First-principles data

tetragonal Ta4WCr [P4/mmm, #123]
functional: HSEsol
volume: 16.2 Å³ per atom

monoclinic ordered Sc0.25Ga0.5Al0.25N [P2/m, #10], in the unit cell of ScIn2AlN4
functional: TASK
calculated smallest direct gap: 2.196 eV

cubic Cu3PSe4 [P-43m, #215], biaxially strained by +0.5% in the (001) plane
functional: r²SCAN
wavenumber of the lowest-lying optical phonon at the Brillouin zone centre (negative if imaginary): 58.18 cm⁻¹

monoclinic WAlO4 [C2/m, #12]
functional: HSE06
calculated band gap E_g: 2.34 eV

Ta4W2Ti3 [P-3m1]
functional: r²SCAN+SOC
volume: 17.1 Å³ per atom

cubic PtAg3 [Pm-3m, #221], [001] axis strained uniaxially by +2%
functional: LDA
density of states N(E) averaged over approximately E_F ± 0.2 eV: 0.343 states/eV per atom
average electron speed at the Fermi level: 8.380 10⁵ m/s
total energy per atom referenced to zero strain: 1.437 meV per atom
axial stress under uniaxial loading (tensile positive): 1.642 GPa

W2Si [I4/mcm]
functional: SevenNet-l3i5 (machine-learned potential)
remark: without LO-TO splitting
ω_max(Γ): 486 cm⁻¹

Cd4ZnS2Te3 [R3m]
functional: HSE06
calculated smallest direct gap: 0.979 eV
direction-averaged hole mass m_h (harmonic mean): 0.283 m_e

tetragonal GaBP2 [P-4m2, #115], pressurized to 4 GPa
functional: HSE06
volume: 15.1 Å³ per atom

monoclinic AgCu3O2 [P2, #3], in the unit cell of InCu3O2
functional: HSE06
calculated smallest direct gap: 1.562 eV

B2NP [Pmn21], at 12 GPa
functional: r²SCAN
maximum first-shell N–neighbour separation r_max: 1.689 Å
volumetric change: -4.709 %

monoclinic ordered BCl1.5I1.5 [Pm, #6], pressurized to 3 GPa
functional: rVV10
remark: without LO-TO splitting
ω_max(Γ): 870 cm⁻¹

tetragonal CuSO4 [I-4, #82], in the unit cell of AgSO4
functional: HSE06
remark: doubtful: the cells may be in different spin or electronic states, so their differences needn't come from the stated change
wavenumber of the lowest-lying optical phonon at the Brillouin zone centre (negative if imaginary): 127.4 cm⁻¹

baddeleyite-type NbNO [P21/c]
functional: PET-MAD-S 1.6 (machine-learned potential)
lattice thermal conductivity at 300 K, averaged over x, y and z: 19.29 W m⁻¹ K⁻¹
direction-averaged lattice contribution to the thermal conductivity at 300 K with every element isotopically pure: 19.30 W m⁻¹ K⁻¹

tetragonal Y2O2Te [I4/mmm, #139], biaxially strained by -0.8% in the (110) plane
functional: r²SCAN
total energy per atom referenced to zero strain: 1.514 meV per atom
mean in-plane stress σ_∥ (positive = tensile): -1.451 GPa

tetragonal SrCaLa2Au [P4/mmm, #123]
functional: r²SCAN
formation energy: -0.23 eV/atom

CsCdSb [P63/mmc]
functional: MGGAC
electron effective mass: 0.10 m_e

cubic ZrPdNiGa [F-43m, #216]
functional: PBEsol
remark: without LO-TO splitting
ω_max(Γ): 200 cm⁻¹

monoclinic GeSeSO8 [Cm, #8]
functional: MGGAC
remark: doubtful
direction-averaged hole mass m_h (harmonic mean): 3.907 m_e

trigonal Ti4CuAl3 [P3m1, #156]
functional: r²SCAN+SOC
density of states N(E) averaged over approximately E_F ± 0.2 eV: 0.813 states/eV per atom

cubic TiRhCuSn [F-43m, #216]
functional: LDA
volume: 14.7 Å³ per atom

hexagonal YNi3Cu2 [P6/mmm, #191]
functional: SevenNet-l3i5 (machine-learned potential)
B_0: 134 GPa

trigonal HfNbMoN3 [P312, #149]
functional: LDA
density of states N(E) averaged over approximately E_F ± 0.4 eV: 0.249 states/eV per atom

tetragonal AuCuGa2Se4 [I-4, #82]
functional: PBEsol
formation energy: -0.37 eV/atom

monoclinic Cd3STeSe [Cm, #8]
functional: HSE06
remark: doubtful: it includes the strain energy of another functional's geometry
formation energy referenced to the P3m1 phases of Cd3STe2 and Cd3SSe2: 4.371 meV per atom

chalcopyrite MgSiN2 [I-42d, #122], [110] axis strained uniaxially by +1.5%
functional: GAM
calculated smallest direct gap: 4.003 eV
measured: MgSiN2 (Pna21): smallest direct gap = 6.35 eV (film, optical transmittance)

InGaAlP3 [C2221]
functional: GFN1-xTB (tight binding)
wavenumber of the lowest-lying optical phonon at the Brillouin zone centre (negative if imaginary): 63.42 cm⁻¹

Cd2HgSeTe2 [Imm2]
functional: r²SCAN
remark: without LO-TO splitting
ω_max(Γ): 165 cm⁻¹

orthorhombic Al2NP [Pmm2, #25]
functional: MACE-MPA-0 (machine-learned potential)
wavenumber of the lowest-lying optical phonon at the Brillouin zone centre (negative if imaginary): 103.3 cm⁻¹

rhombohedral Ni2PdCu3P6 [R-3, #148]
functional: PBEsol
density of states N(E) averaged over approximately E_F ± 0.4 eV: 0.378 states/eV per atom
polycrystalline shear modulus in the Voigt-Reuss-Hill approximation: 28.14 GPa
Young's modulus (Voigt–Reuss–Hill average): 79.26 GPa
highest phonon frequency at q = 0 for the cell used in the calculation: 346.3 cm⁻¹
formation energy referenced to the P-3m1 phases of NiCuP2 and PdCuP2: 13.18 meV per atom
Hill-averaged Poisson ratio: 0.408

tetragonal TaPd2Al [P4/mmm, #123], +2% biaxial strain parallel to (001), zero out-of-plane strain
functional: PET-OMat-S (machine-learned potential)
wavenumber of the lowest-lying optical phonon at the Brillouin zone centre (negative if imaginary): 95.10 cm⁻¹

rhombohedral ordered Ge0.25Si0.75 [R3m, #160], biaxially strained by +0.8% in the (0001) plane
functional: Tersoff (force field)
volume: 20.9 Å³ per atom